Q: What does r²SCAN+rVV10 give for AcB₂Cl in Immm?
A: The E_form is -1.26 eV atom⁻¹.

Task: estimate the r²SCAN result for BaNi₄BeAs₃ in Cmcm.
Answer: E_form -0.51 eV atom⁻¹

Q: What does r²SCAN+rVV10 give for AuI₂Br in P1̄?
A: The E_form is -0.08 eV atom⁻¹.

Task: estimate the r²SCAN result for Sr₂Ir₃Cu₇ in P6/mmm.
Answer: E_form -0.10 eV atom⁻¹

Q: What does r²SCAN+rVV10 give for Ba2InO2N in Cmc21?
A: The E_form is -1.85 eV atom⁻¹.

Task: estimate the HSEsol result for Al₄AsP₃ in P4̄3m.
Answer: E_form -0.68 eV atom⁻¹

Q: What does r²SCAN give for Na2Ge3O6 in R-3?
A: The E_form is -1.74 eV atom⁻¹.

Q: What does r²SCAN+rVV10 give for Li₂Cr₃V₂S₈ in P3̄m1?
A: The E_form is -1.22 eV atom⁻¹.

Q: What does r²SCAN+rVV10 give for Pm2Ac2AsS2F2 in R-3m?
A: The E_form is -2.74 eV atom⁻¹.

Task: estimate the r²SCANh result for Ba2HfS4 in I4/mmm.
Answer: E_form -2.28 eV atom⁻¹

Task: estimate the r²SCAN+rVV10 result for Lu₂Se₃ in Pnma.
Answer: E_form -2.04 eV atom⁻¹

Q: What does PBEsol give for U₂VO₇(PO₄) in I4̄m2?
A: The E_form is -2.68 eV atom⁻¹.

Task: estimate the r²SCAN+D4 result for monoclinic Ga₂S₃.
Answer: E_form -0.82 eV atom⁻¹
Measurements on it find a formation enthalpy of -516 kJ/mol (298 K, thermochemical tables).

Q: What does r²SCAN give for RuP4 in P21/c?
A: The E_form is -0.52 eV atom⁻¹.

Q: What does r²SCAN+rVV10 give for Cs₂ThSe₃ in Cmcm?
A: The E_form is -1.73 eV atom⁻¹.

Task: estimate the r²SCAN+U result for CsCrO₃Cl in R3m (spin-unpolarized).
Answer: E_form -1.75 eV atom⁻¹

Q: What does PBE give for Y₂Hf₄O₁₁ in P1̄?
A: The E_form is -3.47 eV atom⁻¹.

Q: What does r²SCAN+rVV10 give for TlSnSbO₆ in P4̄2₁m?
A: The E_form is -1.48 eV atom⁻¹.

Q: What does r²SCAN+U+rVV10 give for MnCO₃·2H₂O in C2/c?
A: The E_form is -1.41 eV atom⁻¹.

Task: estimate the r²SCAN result for Tl₂AgGaF₆ in R3̄.
Answer: E_form -2.23 eV atom⁻¹

Q: What does r²SCAN+rVV10 give for Mg₂Cd₃S₅ in I4̄m2?
A: The E_form is -1.13 eV atom⁻¹.

Task: estimate the r²SCAN result for Cd3AsI3 in Pm.
Answer: E_form -0.55 eV atom⁻¹

Task: estimate the r²SCAN result for LuCo2Al in Fm-3m.
Answer: E_form -0.29 eV atom⁻¹

Task: estimate the PBE0 result for Rb₂MgF₆ in P2/m.
Answer: E_form -2.50 eV atom⁻¹